DFT results

Ni2Ge (P63/mmc)
functional: MS-PBEl
volume: 11.5 Å³/atom

rutile IrO2
functional: OFR2
volume: 10.7 Å³/atom
experimental value: volume 10.68 Å³/atom (diffraction)

monoclinic Na2LaScSeS3 (Pm, No. 6), -1% biaxial strain in the (010) plane
functional: WC
volume: 22.9 Å³/atom

cubic Nb3Zn (Pm-3n, No. 223)
functional: PET-OMat-S (machine-learned potential)
volume: 17.4 Å³/atom

SrAgSb (P-6m2)
functional: SCAN
volume: 28.6 Å³/atom
experimental value: SrAgSb (P63/mmc): volume 27.93 Å³/atom (diffraction)

LuScIn (P4/nmm)
functional: DFT-PBEsol
volume: 25.0 Å³/atom

rhombohedral ordered In0.2Al0.8P0.2Sb0.8 (R3m, No. 160)
functional: DFT-PBEsol
volume: 28.3 Å³/atom

LaPt2As2 (I4/mmm)
functional: DFT-r2SCAN
volume: 20.2 Å³/atom

cubic MoTi (Pm-3m, No. 221)
functional: TM
volume: 15.6 Å³/atom

tetragonal ordered Sc0.5Al0.5N (P4/mmm, No. 123), +3.6% biaxial strain in the (001) plane
functional: WC
volume: 10.5 Å³/atom

trigonal MgYNi2Ga2 (P-3m1, No. 164)
functional: DFT-HSE06
volume: 16.8 Å³/atom

orthorhombic Ga2BN2P (Imm2, No. 44), +1% uniaxial strain along [001]
functional: DFT-r2SCAN
volume: 11.7 Å³/atom

rhombohedral ordered Ga0.4Al0.6P0.4As0.6 (R3m, No. 160)
functional: rSCAN
volume: 21.8 Å³/atom

orthorhombic BaS2 (Immm, No. 71)
functional: DFT-HSE06
volume: 30.5 Å³/atom
experimental value: BaS2 (C2/c): volume 29.04 Å³/atom (diffraction)

cubic WRu2Ga (Fm-3m, No. 225)
functional: PET-OMAD-S (machine-learned potential)
volume: 14.0 Å³/atom

SrO3 (Aea2)
functional: MACE-MPA-0 (machine-learned potential)
remark: doubtful: it relaxed to a cell whose proportions differ from the given one's by over 8%
volume: 14.8 Å³/atom

rock-salt AlN, +1.6% uniaxial strain along [111]
functional: DFT (LDA)
volume: 8.2 Å³/atom
experimental value: unstrained AlN (P63mc): volume 10.43 Å³/atom (diffraction)

tetragonal Ta2Mo3 (I4/mmm, No. 139)
functional: SevenNet-0 (machine-learned potential)
volume: 16.8 Å³/atom

cubic HfPd3 (Pm-3m, No. 221)
functional: PET-OMat-S (machine-learned potential)
volume: 16.1 Å³/atom
experimental value: HfPd3 (P63/mmc): volume 15.57 Å³/atom (diffraction)

orthorhombic LiO2Cl (Cmcm, No. 63)
functional: DFT (LDA)
remark: doubtful: it relaxed to a cell whose proportions differ from the given one's by over 8%
volume: 12.4 Å³/atom
experimental value: LiO2Cl (P42/ncm): volume 14.35 Å³/atom (293 K, diffraction)

tetragonal Ag2Rh3Zn (P4/mmm, No. 123)
functional: PET-OMat-S (machine-learned potential)
volume: 15.2 Å³/atom

LaLuV2O8 (I-4m2)
functional: r2SCAN+rVV10
volume: 13.8 Å³/atom

orthorhombic YAlSi (Cmcm, No. 63)
functional: PET-OMat-S (machine-learned potential)
volume: 21.9 Å³/atom
experimental value: volume 19.57 Å³/atom (diffraction)

cubic HfFe5 (F-43m, No. 216), at 5 GPa
functional: CHGNet 0.3.0 (machine-learned potential)
volume: 12.6 Å³/atom